Relaxed structures from a DFT study of interstitial Mn in MgAl2O4 (Fd-3m)

They can include metastable forms and reference structures, such as a clean host or a free molecule. Learned potentials proposed many of the starting structures, and made any amorphous part.

A periodic cell (Al24Mg12MnO48, charge +5, net moment 2 μB), relaxed in HSE06 with forces of up to 0.11 eV/Å left:
85
Lattice="-8.0847 -4.0424 4.0424 -4.0424 4.0424 8.0847 -4.0424 8.0847 -4.0424" pbc="T T T"
Al -4.017 6.124 -2.006
O -6.044 6.293 -1.837
O -9.963 3.933 -0.109
O -4.174 6.245 -0.104
O -6.212 7.971 -0.15
Al -2.088 2.087 0.006
Al -8.08 3.934 0.007
O -4.01 1.895 0.148
O -6.206 4.173 0.104
Al -5.993 5.98 0.077
O -7.975 6.197 0.088
Mg -7.048 0.978 1.045
Mg -11.076 5.101 0.973
Mg -7.686 9.933 1.841
O -10.249 1.953 1.9
O -2.193 1.956 1.923
O -7.977 4.172 1.867
O -6.179 5.945 1.911
O -8.159 8.016 1.879
Al -10.125 0.034 2.038
Al -1.978 0.134 1.968
Al -4.081 2.085 1.995
Al -6.076 4.036 2.046
Al -10.15 8.041 2.025
O -12.264 3.979 2.143
Al -8.074 6.025 2.055
O -9.947 6.175 2.128
Mg -4.494 -1.812 2.222
O -8.232 -0.071 2.17
O -3.985 0.104 2.155
O -5.961 2.15 2.155
O -4.167 3.933 2.181
Mg -9.052 3.008 3.011
Mg -5.092 7.134 3.014
O -8.253 -1.906 3.943
O -10.062 -0.077 3.941
O -8.133 6.226 3.903
O -9.883 7.952 3.855
Al -8.189 -0.015 4.048
Mn -4.124 0.004 4.038
O -4.162 1.886 3.97
Al -6.128 2.049 4.032
O -5.936 3.901 3.959
Al -11.957 4.063 4.023
Al -4.07 4.167 4.037
Al -10.056 6.048 4.026
O -8.002 10.013 4.002
O -10.13 4.15 4.142
O -11.988 5.948 4.133
Al -8.048 8.08 4.14
O -5.956 0.1 4.156
O -7.955 1.857 4.16
O -6.198 8.234 4.168
Mg -7.066 5.063 5.042
Mg -10.941 8.99 4.951
Mg -11.14 1.043 5.09
O -7.952 0.096 5.942
O -3.956 3.947 5.924
O -12 4.128 5.897
O -10.202 5.964 5.921
O -6.128 1.892 5.976
Al -12.105 6.005 6.036
O -8.041 8.282 5.973
Al -8.088 2.002 6.059
Al -10.088 4.034 6.056
O -9.962 2.118 6.197
O -8.162 3.896 6.17
O -13.943 6.219 6.173
O -5.995 6.19 6.198
O -12.222 8.201 6.2
Mg -9.127 -1.01 7.1
Mg -9.121 7.074 7.081
Mg -5.256 3.188 7.168
O -12.19 6.149 7.947
O -10.003 3.925 7.962
Al -8.153 4.081 8.002
Al -10.181 2.024 8.063
Al -14.088 6.083 8.115
O -10.266 0.124 8.183
O -12.087 1.951 8.219
O -8.194 2.16 8.165
O -6.308 4.217 8.269
O -10.341 1.877 9.987
Al -10.115 0.013 10.097
Al -12.168 2.1 10.128

A periodic cell (Al24Mg12MnO48, charge -2, net moment 3 μB), relaxed in HSE06 with forces of up to 0.12 eV/Å left:
85
Lattice="-8.0847 -4.0424 4.0424 -4.0424 4.0424 8.0847 -4.0424 8.0847 -4.0424" pbc="T T T"
Al -5.925 8.108 -2.075
Al -3.978 6.09 -2.012
O -5.869 6.213 -1.926
Mn -8.955 5.395 -0.513
O -5.78 8.067 -0.179
O -4.096 6.204 -0.12
Al -1.984 2.05 -0.015
Al -6.069 6.19 -0.046
O -3.892 1.934 0.111
O -6.057 4.242 0.081
O -7.866 6.776 0.126
Al -7.815 3.679 0.254
Mg -7.178 8.831 0.922
Mg -10.991 5.114 1.002
Mg -7.093 1.13 1.091
O -3.707 0.078 1.819
O -7.361 3.019 1.812
O -10.163 1.95 1.88
O -2.063 1.957 1.894
O -6.154 6.01 1.883
Al -8.296 6.131 1.934
Al -10.074 0.048 2.027
Al -6.018 4.197 2.033
Al -3.94 1.968 2.051
O -12.129 3.946 2.079
O -4.193 3.883 2.11
O -8.185 -0.08 2.162
O -5.655 1.489 2.337
O -10.191 6.345 2.288
O -8.301 8.032 2.281
Mg -5.247 -0.418 2.818
Mg -8.965 3.188 2.931
Mg -5.057 7.138 3.033
O -8.194 -1.872 3.944
O -9.997 -0.079 3.945
O -5.953 3.916 3.89
O -4.081 2.16 4.002
Al -12.031 4.044 4.005
Al -4.061 4.051 4.023
Al -8.113 0.042 4.113
Al -6.066 1.995 4.081
O -11.999 5.914 4.141
Al -10.123 6.122 4.118
O -8.258 6.247 4.072
O -10.06 8.063 4.084
Al -8.139 8.098 4.118
O -8.002 1.957 4.2
O -10.16 4.177 4.184
O -6.198 8.183 4.174
O -7.998 9.969 4.186
O -6.267 0.128 4.347
Mg -7.07 5.078 5.033
Mg -11.112 1.036 5.069
Mg -11.221 9.167 5.198
O -11.997 4.126 5.924
O -3.982 4.19 5.881
O -12.425 7.833 5.897
O -8.068 0.207 6.035
O -6.202 1.988 6.002
Al -12.217 6.007 5.978
O -10.256 5.983 6.01
O -7.922 8.238 6.012
Al -8.115 2.08 6.078
Al -10.112 4.088 6.09
O -14.154 6.003 6.077
Al -6.156 0.09 6.215
O -10.021 2.186 6.2
O -8.192 3.985 6.189
O -5.941 6.208 6.162
Mg -9.068 -1.007 7.138
Mg -4.981 3.039 7.079
Mg -9.038 7.084 7.05
O -12.318 6.039 7.822
O -14.315 7.859 7.769
O -8.206 2.183 7.98
O -9.992 3.993 8.002
Al -14.219 6.023 8.011
O -10.284 0.147 8.127
Al -10.118 2.079 8.092
Al -8.028 4.071 8.069
O -6.085 4.206 8.131
O -12.042 1.945 8.176
Al -10.214 -0.205 9.966
O -10.229 2.014 9.973
Al -12.118 2.058 10.115

A periodic cell (Al24Mg12MnO48, charge +5, net moment 2 μB), relaxed in HSE06 with forces of up to 0.28 eV/Å left:
85
Lattice="-8.0847 -4.0424 4.0424 -4.0424 4.0424 8.0847 -4.0424 8.0847 -4.0424" pbc="T T T"
Al -2.049 4.047 -1.971
Al -4.069 6.1 -1.978
O -6.015 6.206 -1.929
O -9.996 3.833 -0.195
O -4.191 6.242 -0.093
O -6.17 7.997 -0.098
Al -2.072 2.064 0.037
Al -8.034 3.939 -0.016
Al -6.027 6.066 0.024
O -6.203 4.196 0.089
O -7.996 6.187 0.07
O -4.004 1.9 0.153
Mg -11.112 5.075 0.989
Mg -7.038 0.977 1.054
O -8.017 4.159 1.833
O -10.261 1.943 1.935
O -2.186 1.941 1.932
O -6.202 5.936 1.899
O -8.148 8.01 1.902
Mg -7.753 9.944 1.875
Al -2.004 0.071 2.047
Al -4.065 2.084 2.001
Al -6.073 4.046 2.018
Al -8.079 6.019 2.039
Al -10.135 8.039 2.008
O -5.951 2.157 2.149
O -12.273 3.966 2.147
O -9.959 6.157 2.107
Mg -4.464 -1.789 2.199
O -8.231 -0.074 2.17
O -3.98 0.109 2.167
O -4.162 3.938 2.173
Mg -9.077 3.023 3.048
Mg -5.101 7.111 2.994
O -9.879 7.931 3.841
O -8.23 -1.915 3.936
O -5.94 3.905 3.943
O -8.137 6.196 3.892
O -10.042 -0.095 3.958
Al -8.154 -0.013 4.049
O -4.143 1.917 3.983
Al -6.115 2.042 4.027
Al -4.085 4.166 4.021
Al -10.065 6.038 4.015
O -7.966 9.987 3.982
Mn -4.046 0.02 4.052
Al -12.086 4.086 4.056
O -10.196 4.162 4.148
Al -8.047 8.051 4.132
O -5.952 0.119 4.163
O -7.948 1.868 4.161
O -12.008 5.989 4.171
O -6.181 8.205 4.18
Mg -10.934 8.989 4.924
Mg -7.058 5.059 5.045
Mg -11.143 1.045 5.073
O -7.94 0.103 5.945
O -3.95 3.96 5.918
O -12.017 4.171 5.935
O -10.18 5.979 5.929
O -6.102 1.909 5.992
Al -10.095 4.04 6.042
O -8.011 8.255 5.967
Al -8.078 2.008 6.054
Al -12.033 6.038 6.06
O -9.968 2.13 6.179
O -8.164 3.897 6.164
O -5.984 6.174 6.211
O -13.946 6.292 6.212
O -12.237 8.193 6.188
Mg -9.126 -1.009 7.077
Mg -9.101 7.091 7.093
Mg -5.245 3.201 7.211
Al -10.186 2.051 8.032
O -10 3.937 7.955
Al -8.143 4.092 7.997
O -12.199 6.149 7.951
O -10.262 0.14 8.162
O -12.086 1.952 8.213
O -8.211 2.162 8.15
Al -14.091 6.005 8.212
O -6.312 4.212 8.302
Al -10.127 0.083 10.014
O -10.328 1.898 9.976
Al -12.171 2.104 10.12

A periodic cell (Al24Mg12MnO48, charge +5, net moment 2 μB), relaxed in DD-RSH-CAM with forces of up to 0.11 eV/Å left:
85
Lattice="-8.0847 -4.0424 4.0424 -4.0424 4.0424 8.0847 -4.0424 8.0847 -4.0424" pbc="T T T"
Al -2.061 4.08 -1.996
Al -4.072 6.101 -2
O -6.045 6.199 -1.946
O -9.96 3.922 -0.075
O -4.206 6.247 -0.12
O -6.201 7.977 -0.132
Al -2.09 2.066 0.036
Al -8.063 3.94 0.027
Al -6.034 6.072 0.028
O -6.209 4.213 0.11
O -7.989 6.213 0.073
O -4.011 1.897 0.159
Mg -11.103 5.076 1.013
Mg -7.035 0.984 1.052
Mg -7.646 9.893 1.846
O -10.275 1.939 1.903
O -2.195 1.941 1.927
O -7.972 4.184 1.871
O -6.186 5.955 1.907
O -8.176 8.011 1.871
Al -2.014 0.065 2.035
Al -4.065 2.089 2.01
Al -6.063 4.07 2.034
Al -8.077 6.033 2.045
O -5.934 2.181 2.15
O -12.297 3.954 2.146
O -9.955 6.178 2.119
Mg -4.362 -1.828 2.187
O -8.239 -0.088 2.166
O -3.988 0.1 2.161
O -4.125 3.95 2.221
Mg -9.09 3.03 2.998
Mg -5.09 7.128 3.014
O -9.879 7.943 3.826
O -8.241 -1.909 3.93
O -10.048 -0.101 3.933
O -8.147 6.221 3.889
Al -8.167 -0.01 4.037
Mn -4.057 0.01 4.041
O -4.152 1.905 3.983
Al -6.099 2.048 4.017
O -5.908 3.921 3.959
Al -12.064 4.079 4.034
Al -10.079 6.05 4.005
O -7.968 9.977 3.965
O -7.94 1.871 4.116
O -10.185 4.169 4.127
Al -4.058 4.166 4.073
Al -8.047 8.066 4.14
O -5.962 0.132 4.162
O -11.997 5.97 4.156
O -6.189 8.216 4.184
Mg -10.953 8.948 4.921
Mg -11.163 1.035 5.028
Mg -7.082 5.061 5.031
O -7.957 0.116 5.926
O -3.925 3.933 5.936
O -11.986 4.128 5.913
O -10.211 5.972 5.917
Al -6.1 -0.039 6.039
O -6.155 1.914 5.97
Al -8.063 2.016 5.964
Al -10.09 4.066 6.005
O -8.027 8.261 5.964
O -9.946 2.124 6.105
Al -12.102 5.975 6.053
Al -14.132 8.021 6.131
O -8.176 3.888 6.163
O -13.924 6.214 6.21
O -6.005 6.176 6.204
O -12.249 8.227 6.228
Mg -9.136 -1.007 7.106
Mg -9.136 7.092 7.09
Mg -5.244 3.157 7.195
Al -10.136 2.053 7.875
O -10.006 3.913 7.931
Al -8.147 4.091 7.995
O -12.182 6.16 7.957
Al -14.088 6.065 8.138
O -8.262 2.17 8.197
O -10.212 0.228 8.276
O -11.991 1.964 8.282
O -6.316 4.21 8.283
Al -12.258 2.106 10.147
O -10.367 1.856 10.197

A periodic cell (Al24Mg12MnO48, charge +4, net moment 3 μB), relaxed in DD-RSH-CAM with forces of up to 0.15 eV/Å left:
85
Lattice="-8.0847 -4.0424 4.0424 -4.0424 4.0424 8.0847 -4.0424 8.0847 -4.0424" pbc="T T T"
Al -4.051 6.11 -2
O -5.995 6.204 -1.936
O -9.955 3.943 -0.092
O -4.187 6.249 -0.105
O -6.188 7.979 -0.132
Al -2.075 2.06 0.026
Al -8.075 3.947 0.012
Al -6.024 6.073 0.016
O -4.011 1.888 0.15
O -6.218 4.212 0.099
O -7.982 6.208 0.075
Mg -7.043 0.981 1.048
Mg -11.085 5.095 0.993
Mg -7.647 9.922 1.831
O -10.26 1.947 1.897
O -2.2 1.929 1.917
O -7.979 4.183 1.868
O -6.194 5.948 1.897
O -8.163 8.022 1.886
Al -10.125 0.028 2.044
Al -2.004 0.058 2.035
Al -4.072 2.076 1.998
Al -6.071 4.055 2.024
Al -8.071 6.034 2.05
O -9.943 6.18 2.131
Mg -4.496 -1.813 2.216
O -8.232 -0.081 2.174
O -3.98 0.088 2.162
O -5.949 2.161 2.151
O -4.164 3.927 2.18
O -12.276 3.97 2.15
Mg -9.081 3.025 3.017
Mg -5.1 7.129 2.999
O -9.873 7.951 3.848
O -8.243 -1.902 3.937
O -10.05 -0.097 3.943
O -5.926 3.898 3.949
O -8.131 6.222 3.898
Al -8.176 -0.014 4.049
Mn -4.05 0.012 4.045
O -4.162 1.902 3.973
Al -6.119 2.038 4.032
Al -12.051 4.082 4.042
Al -4.068 4.163 4.035
Al -10.068 6.05 4.022
O -7.967 9.989 3.985
O -10.177 4.164 4.147
Al -8.04 8.073 4.147
O -5.955 0.131 4.179
O -7.956 1.861 4.153
O -11.985 5.97 4.154
O -6.187 8.228 4.177
Mg -10.945 8.992 4.942
Mg -7.056 5.06 5.044
Mg -11.146 1.043 5.073
O -7.951 0.098 5.94
O -3.947 3.94 5.923
O -11.996 4.149 5.916
O -10.209 5.972 5.923
O -6.147 1.906 5.984
Al -8.092 2 6.048
Al -10.103 4.04 6.047
Al -12.108 6.013 6.048
O -8.007 8.26 5.971
Al -6.097 -0.032 6.055
O -9.968 2.121 6.193
O -8.178 3.892 6.162
O -13.931 6.249 6.207
O -5.976 6.181 6.21
O -12.237 8.212 6.209
Mg -9.143 -1.028 7.097
Mg -9.129 7.093 7.089
Mg -5.24 3.161 7.19
O -9.998 3.924 7.956
Al -8.145 4.079 7.986
O -12.184 6.168 7.957
Al -10.186 2.022 8.056
O -8.218 2.163 8.148
Al -14.084 6.088 8.119
O -10.273 0.125 8.183
O -12.085 1.942 8.218
O -6.312 4.201 8.284
O -10.339 1.861 9.968
Al -10.114 0.012 10.109
Al -12.162 2.097 10.127

A periodic cell (Al24Mg12MnO48, charge +3, net moment 4 μB), relaxed in DD-RSH-CAM with forces of up to 0.20 eV/Å left:
85
Lattice="-8.0847 -4.0424 4.0424 -4.0424 4.0424 8.0847 -4.0424 8.0847 -4.0424" pbc="T T T"
Al -4.049 5.988 -1.97
Al -6.041 7.943 -1.994
O -5.925 6.075 -1.886
O -9.961 3.835 -0.082
O -4.133 6.072 -0.076
O -5.896 7.827 -0.115
Al -8.065 3.971 0.043
Al -6.055 5.982 0.045
Al -2.033 1.998 0.108
O -3.93 1.892 0.2
O -6.171 4.081 0.178
O -7.963 5.877 0.153
Mg -6.279 9.596 0.275
Mg -11.135 4.944 1.002
Mg -7.07 0.961 1.069
O -10.25 1.834 1.922
O -3.949 0.077 1.985
Al -4.072 1.962 2.042
O -7.966 4.084 1.956
O -6.192 5.878 1.966
Al -8.1 5.989 2
Al -10.155 8.005 2.038
O -2.161 1.864 2.146
Al -6.074 3.995 2.068
O -10.019 6.138 2.113
Mn -8.09 9.977 2.146
O -8.236 -0.168 2.171
O -5.932 2.084 2.23
O -12.218 3.821 2.153
O -4.158 3.846 2.24
O -8.268 8.087 2.175
Mg -9.134 2.978 3.041
Mg -5.052 7.026 3.049
Mg -5.043 -1.049 3.122
O -8.26 6.184 3.855
O -10.066 7.893 3.935
O -8.22 -1.946 3.984
O -10.018 -0.192 3.958
Al -10.153 6.017 4.03
O -7.925 9.886 4.03
Al -8.101 -0.026 4.059
Al -6.139 1.964 4.064
Al -12.09 3.905 4.065
O -5.949 3.875 4.075
Al -4.041 4.024 4.079
Al -8.115 8.007 4.088
O -6.209 0.091 4.185
O -8.003 1.886 4.186
O -4.132 2.075 4.192
O -10.219 4.126 4.178
O -12.149 5.872 4.183
O -6.172 8.089 4.215
Mg -7.201 5.124 4.923
Mg -11.125 0.939 5.115
Mg -11.111 9.052 5.075
O -7.956 0.142 5.94
O -10.207 5.895 5.944
O -6.166 1.919 5.984
O -3.948 3.902 6.026
O -11.996 4.096 5.978
O -7.986 8.124 5.951
Al -8.124 1.997 6.096
Al -10.123 4.005 6.098
Al -12.079 5.996 6.117
Al -6.087 8.03 6.09
Al -14.075 8.057 6.14
O -9.992 2.107 6.222
O -8.067 3.901 6.234
O -5.937 5.948 6.233
O -14.05 6.112 6.18
O -12.217 7.895 6.214
Mg -5.859 3.792 6.528
Mg -8.982 -0.908 7.04
Mg -9.11 7.025 7.112
O -8.225 2.092 8.018
O -9.986 3.897 8.005
O -12.23 6.09 7.997
Al -10.105 1.984 8.139
Al -8.126 4.007 8.197
Al -14.09 5.969 8.151
O -10.216 -0.004 8.267
O -12.006 1.832 8.287
O -6.22 4.172 8.326
O -10.245 1.83 10.065
Al -12.109 2.031 10.173

A periodic cell (Al24Mg12MnO48, charge +2, net moment 5 μB), relaxed in DD-RSH-CAM with forces of up to 0.14 eV/Å left:
85
Lattice="-8.0847 -4.0424 4.0424 -4.0424 4.0424 8.0847 -4.0424 8.0847 -4.0424" pbc="T T T"
Al -4.032 6.067 -2.029
O -5.947 6.2 -1.912
O -9.986 3.958 -0.102
O -4.149 6.192 -0.134
O -5.95 7.982 -0.064
Al -2.035 2.01 -0.019
Al -8.094 4.067 -0.008
Al -6.035 6.053 -0.033
O -3.958 1.887 0.098
O -6.189 4.213 0.114
O -7.98 6.046 0.106
Mg -7.086 1.008 0.999
Mg -11.123 5.066 1.013
O -10.202 1.886 1.894
O -2.171 1.895 1.881
Al -4.087 2.103 1.943
O -7.972 4.213 1.897
O -6.183 6.092 1.903
Mg -6.176 8.395 1.911
Al -2.001 0.005 1.963
O -3.959 0.104 1.987
Al -6.077 4.069 2.009
O -8.193 -0.15 2.114
O -5.997 2.178 2.089
O -12.248 3.946 2.137
O -4.191 3.986 2.088
Al -8.119 6.053 2.051
O -9.997 6.2 2.14
O -8.151 7.982 2.135
Mg -5.193 -1.183 2.893
Mg -9.096 3.044 3.018
Mg -4.912 6.882 3.174
O -4.254 2.228 3.833
O -8.201 -1.92 3.917
O -9.998 -0.132 3.91
O -5.998 3.985 3.895
O -8.221 6.192 3.937
O -9.991 7.988 3.922
Al -8.106 -0.018 4.021
Al -6.143 2.102 3.999
Al -4.039 4.014 4.047
Al -12.093 4.05 4.018
O -6.156 8.19 4.023
O -6.098 0.104 4.127
O -7.988 1.887 4.127
Al -10.115 6.066 4.055
Al -8.112 8.092 4.077
Mn -3.885 0.385 4.201
O -10.233 4.145 4.178
O -11.999 5.946 4.172
O -7.956 9.988 4.173
Mg -11.104 1.014 5.018
Mg -11.116 9.108 5.047
Mg -7.111 5.056 5.066
O -7.983 0.093 5.92
O -6.203 1.895 5.915
O -7.948 8.188 5.938
O -12.148 4.148 5.973
O -3.951 4.099 5.953
O -10.234 5.93 5.97
Al -14.178 8.024 6.035
Al -6.123 0.006 6.084
Al -8.103 2.009 6.051
Al -10.106 4.028 6.078
Al -12.091 6.126 6.087
O -10.012 2.128 6.174
O -8.219 3.909 6.173
O -13.991 6.189 6.222
O -5.955 6.169 6.157
O -12.231 8 6.185
Mg -9.112 -1.059 7.069
Mg -5.059 2.984 7.059
Mg -9.11 7.087 7.075
O -8.212 2.123 7.968
O -10.014 3.892 7.976
O -12.221 6.216 7.992
Al -10.093 1.95 8.069
Al -8.107 4.025 8.065
Al -14.126 6.127 8.121
O -10.218 0.056 8.178
O -11.965 1.809 8.248
O -6.207 4.137 8.188
O -10.267 1.804 9.947
Al -12.144 1.951 10.121
Al -14.134 4.026 10.108

A periodic cell (Al24Mg12MnO48, charge +1, net moment 4 μB), relaxed in DD-RSH-CAM with forces of up to 0.10 eV/Å left:
85
Lattice="-8.0847 -4.0424 4.0424 -4.0424 4.0424 8.0847 -4.0424 8.0847 -4.0424" pbc="T T T"
Al -6.037 8.048 -2.075
Al -4.043 6.047 -2.03
O -5.951 6.163 -1.911
O -5.917 7.971 -0.178
O -9.994 3.953 -0.083
O -4.165 6.167 -0.116
Al -2.004 2.018 -0.027
Al -8.09 4.045 0.025
Al -6.058 6.027 -0.006
O -3.907 1.907 0.103
O -6.182 4.152 0.116
O -7.983 5.952 0.122
Mn -7.838 8.338 0.437
Mg -6.222 9.948 0.413
Mg -7.072 1.006 1.008
Mg -11.14 5.038 1.011
O -3.927 0.106 1.895
O -10.228 1.892 1.915
O -7.986 4.159 1.921
O -6.206 5.949 1.901
O -2.122 1.907 1.969
Al -4.066 2.05 1.961
Al -6.071 4.054 2.007
O -8.189 -0.134 2.111
O -5.955 2.149 2.109
O -12.235 3.906 2.123
O -4.165 3.948 2.1
Al -8.128 6.015 2.084
Al -10.137 8.079 2.061
O -10.079 6.151 2.174
O -8.314 7.865 2.254
Mg -5.123 -1.09 2.947
Mg -9.128 3.043 3.021
Mg -5.089 7.094 3.003
O -4.149 2.181 3.845
O -8.189 -1.904 3.917
O -9.979 -0.123 3.926
O -5.952 3.939 3.911
Al -8.073 0.02 3.985
Al -6.092 2.05 4.01
Al -12.117 4.006 4.036
Al -4.069 4.07 4.01
O -8.242 6.136 3.976
O -10.071 7.946 3.963
O -6.169 0.131 4.113
O -7.973 1.936 4.119
Al -10.13 6.065 4.061
Al -8.103 8.068 4.066
O -10.258 4.173 4.157
O -12.182 5.956 4.173
O -6.188 8.187 4.17
O -7.98 9.975 4.169
Mg -11.117 1.011 5.028
Mg -7.075 5.046 5.057
Mg -11.134 9.104 5.069
O -7.928 0.179 5.869
O -6.169 1.917 5.919
O -3.923 4.157 5.928
O -10.252 5.953 5.948
Al -8.072 2.059 6.027
O -12.018 4.163 5.953
O -7.978 8.184 5.957
Al -10.125 4.04 6.065
Al -12.102 6.084 6.146
Al -14.138 8.108 6.125
Al -6.067 8.077 6.052
O -9.985 2.122 6.163
O -8.21 3.934 6.171
O -5.943 6.169 6.165
O -12.23 8.005 6.217
O -13.969 6.251 6.257
Mg -8.969 -0.901 6.893
Mg -5.017 3.001 7.044
Mg -9.105 7.071 7.07
O -8.209 2.12 7.95
Al -10.107 2.02 8.046
O -9.989 3.923 7.963
O -12.231 6.189 8.013
Al -8.082 4.034 8.07
Al -14.161 6.053 8.097
O -10.205 -0.042 8.18
O -11.997 1.892 8.152
O -6.162 4.157 8.184
O -10.232 1.869 9.926
Al -12.143 2.005 10.076

A periodic cell (Al24Mg12MnO48, net moment 3 μB), relaxed in DD-RSH-CAM with forces of up to 0.12 eV/Å left:
85
Lattice="-8.0847 -4.0424 4.0424 -4.0424 4.0424 8.0847 -4.0424 8.0847 -4.0424" pbc="T T T"
Al -4.012 6.149 -1.934
Al -6.067 8.1 -1.93
O -5.936 6.212 -1.818
O -9.815 4.03 -0.148
Al -8.005 4.054 -0.023
O -4.145 6.185 -0.036
O -5.994 7.978 0.014
Al -2.044 2.047 0.08
O -7.918 5.921 0.117
Al -6.05 6.086 0.061
O -3.954 1.937 0.174
O -6.132 4.16 0.162
Mg -11.235 4.807 0.915
Mg -7.056 1.009 1.046
Mg -7.124 9.136 1.142
O -7.936 4.134 1.946
Al -10.116 0.019 2.034
O -3.938 0.125 1.963
O -10.131 1.86 2.021
O -2.159 1.934 1.966
O -6.183 5.93 1.978
Al -8.146 5.999 1.962
O -8.298 7.832 2.016
Al -10.178 7.902 1.973
O -8.219 -0.144 2.133
Al -4.045 2.03 2.076
Al -6.057 4.053 2.051
O -10.076 6.032 2.075
O -5.958 2.155 2.194
O -4.169 3.95 2.199
O -12.298 4.03 2.334
Mg -5.022 -1.042 3.084
Mg -9.071 3.034 3.079
Mg -5.054 7.091 3.06
Mn -8.858 10.055 3.29
O -8.226 -1.923 3.924
O -10.018 -0.143 3.931
O -8.292 6.16 3.859
O -10.133 7.83 3.854
Al -8.108 -0.024 4.043
O -4.161 2.144 3.957
Al -10.19 5.997 4.004
Al -8.118 7.952 4.035
O -6.216 0.081 4.143
Al -6.062 1.978 4.058
O -5.949 3.93 4.097
Al -12.175 4.053 4.145
Al -3.991 4.056 4.067
O -7.968 1.886 4.183
O -10.204 4.133 4.214
O -12.035 5.92 4.232
O -6.212 8.205 4.178
O -7.673 10.702 4.477
Mg -7.228 5.154 4.923
Mg -11.009 9.135 5.025
Mg -11.104 1.009 5.095
O -8.007 0.081 5.935
O -6.2 1.886 5.949
O -3.906 4.22 5.938
O -7.974 8.206 5.939
O -11.99 4.158 6.018
O -10.172 5.931 5.969
Al -8.092 1.978 6.089
Al -10.102 4.054 6.094
Al -12.088 6.084 6.099
Al -14.081 8.101 6.083
O -9.957 2.157 6.194
O -8.052 3.929 6.203
O -5.981 6.049 6.171
O -13.967 6.214 6.217
O -12.137 7.976 6.158
Mg -5.773 3.906 6.382
Mg -9.067 -1.042 7.128
Mg -9.091 7.091 7.099
O -8.195 2.145 7.99
O -9.953 3.948 7.981
O -12.187 6.186 8.004
Al -10.076 2.029 8.108
Al -14.084 6.15 8.141
O -10.189 0.124 8.213
O -11.978 1.937 8.196
Al -8.086 4.056 8.161
O -6.214 4.221 8.248
O -10.186 1.935 9.994
Al -12.072 2.045 10.106

A periodic cell (Al24Mg12MnO48, charge -1), relaxed in DD-RSH-CAM with forces of up to 0.18 eV/Å left:
85
Lattice="-8.0847 -4.0424 4.0424 -4.0424 4.0424 8.0847 -4.0424 8.0847 -4.0424" pbc="T T T"
Al -6.05 8.046 -2.059
Al -2.037 4.047 -2.008
Al -4.048 6.05 -2.043
O -5.927 6.143 -1.948
O -5.906 7.929 -0.181
O -9.97 3.988 -0.068
Al -6.006 6.043 -0.056
O -4.127 6.16 -0.13
Al -2.012 2.011 -0.023
Al -8.058 4.09 0.021
O -7.856 5.965 0.01
O -3.905 1.904 0.109
O -6.134 4.152 0.087
Mg -6.655 9.265 0.933
Mg -11.223 4.994 0.97
Mg -7.051 1.001 1.076
O -6.072 5.915 1.845
O -3.906 0.107 1.879
O -2.105 1.883 1.886
O -10.242 1.951 1.931
O -7.968 4.265 1.885
Al -7.952 6.262 1.924
Al -4.016 2.024 2.016
Al -6.014 4.096 1.964
O -8.267 -0.123 2.084
O -5.925 2.25 2.059
O -12.267 3.863 2.109
O -4.086 3.927 2.138
O -7.419 8.039 2.237
Al -10.433 7.603 2.254
O -10.675 5.911 2.498
Mg -5.071 -1.004 3.024
Mg -9.161 3.168 2.979
Mg -5.126 7.1 3.051
O -6.325 0.333 3.681
O -8.203 -1.885 3.889
O -10.006 -0.115 3.91
Al -8.109 0.057 3.948
Al -6.223 2.146 3.917
O -4.076 2.139 3.919
O -5.94 3.987 3.867
O -8.235 6.194 3.868
Al -12.131 4.034 4.048
Al -4.019 4.045 4.037
O -10.045 7.89 4.02
Al -8.003 8.099 3.995
O -8.098 2.002 4.105
O -7.971 9.985 4.148
Al -10.133 5.986 4.185
O -10.262 4.12 4.268
O -6.108 8.232 4.274
O -12.235 5.908 4.356
Mg -7.098 5.053 5.024
Mn -4.866 0.445 5.09
Mg -11.087 1.028 5.054
Mg -11.132 9.094 5.077
O -6.238 2.081 5.777
O -8.043 0.14 5.895
O -3.916 4.165 5.949
O -7.968 8.188 5.933
Al -8.079 2.062 6.02
O -12.03 4.137 6.04
O -10.237 5.929 6.022
Al -10.151 4.01 6.136
Al -14.126 8.122 6.109
O -9.99 2.131 6.212
O -8.236 3.963 6.184
Al -12.135 6.073 6.172
O -5.974 6.152 6.166
O -12.22 7.994 6.224
O -13.995 6.279 6.31
Mg -5.057 2.985 7
Mg -9.088 -1.051 7.07
Mg -9.068 7.07 7.075
O -8.173 2.13 7.95
O -9.981 3.916 8.015
O -12.214 6.214 8.05
Al -10.092 2.007 8.093
Al -8.07 4.039 8.078
Al -14.13 6.091 8.146
O -10.188 0.1 8.218
O -12.01 1.903 8.19
O -6.157 4.139 8.166
O -10.215 1.907 9.983
Al -12.147 2.025 10.079
